Computed values

[GGA-PBE] HfO2 in Pca21: V/N = 11.3 Å³/atom; vs lab value: HfO2 (P21/c): volume = 11.53 Å³/atom (diffraction)
[GGA-PBE] Ni₁₀In₂Al₃ in Pnnm: V/N = 12.5 Å³/atom
[r²SCAN] WMo₃N₄ in P6₃mc, at a pressure of 7.5 GPa: V/N = 9.9 Å³/atom
[GGA-PBE] ε-In₂S₃, (0001) biaxial strain, ε = +0.8%: V/N = 23.1 Å³/atom; vs lab value: unstrained In2S3 (R-3c): volume = 21.83 Å³/atom (diffraction)
[PET-OMAD-S (machine-learned potential)] PdCuAl2 in P-3m1: V/N = 15.7 Å³/atom
[PET-OMAD-S (machine-learned potential)] NiSi2 in Fm-3m, -2% uniaxial strain along [001]: V/N = 13.0 Å³/atom; vs lab value: unstrained NiSi2 (Fm-3m): volume = 13.17 Å³/atom (diffraction)
[GGA-PBEsol] Ni₂GeSi in Pmc2₁: V/N = 12.5 Å³/atom
[SevenNet-l3i5 (machine-learned potential)] Al₂LuScO₆ in P-6m2: V/N = 12.0 Å³/atom